Compound  Symmetry  Case  observed  Functional  Result
Y3Ni2MnAl3  P-62m  -  -  r2SCAN meta-GGA  atomic volume 19 Å³ per atom
MgCdHg2Se4  P4mm  on the lattice of MgCdHg2S4  -  HSE06 hybrid DFT  density of states within about 0.2 eV of the Fermi energy 0.159 states/eV per atom
GaB3NPAs2  Cm  -  -  GGA-PBEsol  longitudinal wave velocity of the polycrystalline aggregate 7.763 km s⁻¹; transverse wave speed cT in a polycrystalline solid 4.715 km s⁻¹; ΘD (elastic) 667.2 K
AlGa3O6  R3  +3% biaxial strain in the (0001) plane  Al0.5Ga1.5O3 (alloy, monoclinic beta, C2/m): band gap = 5.15 eV (film, XPS energy loss onset)  GW (G0W0 from PBE)  computed min. direct gap 4.710 eV
CoGeF4  C2/c  at 3 GPa  -  MACE-MPA-0 (machine-learned potential)  atomic volume 13 Å³ per atom
Pd3CoPtNi7  Pmm2  -  -  MS-B86bl  net magnetic moment μ 0.7 Bohr magnetons per atom
CdIn2SiO6  R3  -  -  r2SCAN+D3(BJ)  computed min. direct gap 1.940 eV
Cu5Co3PtNi  P4mm  -  -  GGA-PBEsol  computed Eg 0.0 eV